Calculated properties

| formula | symmetry | measured | theory | remark | result |
|---|---|---|---|---|---|
| C15 ZrMo$_2$ | - | formation enthalpy = -17.4 kJ/mol (powder, high-temperature direct synthesis calorimetry) | r2SCAN+rVV10 | - | energy of formation -0.12 eV/atom |
| Cu4O3 | I41/amd | - | r2SCAN+rVV10 | in its own antiferromagnetic order | net moment 0.00 μB/atom |
| corundum (Al$_2$O$_3$) | - | longitudinal speed of sound = 11000 m/s (sapphire, average value), transverse speed of sound = 6.42 km/s (sapphire), Debye temperature = 1035 K (α-Al2O3 (trigonal), single crystal, 300 K, from elastic constants, from Hill average moduli, resonance) | revPBE | - | longitudinal speed of sound 10.4 km/s; transverse speed of sound 6.07 km/s; Debye temperature 964 K |
| tetragonal Sr$_2$CuO$_2$Cl$_2$ | I4/mmm | - | r2SCANh | - | theoretical least direct gap 2.78 eV |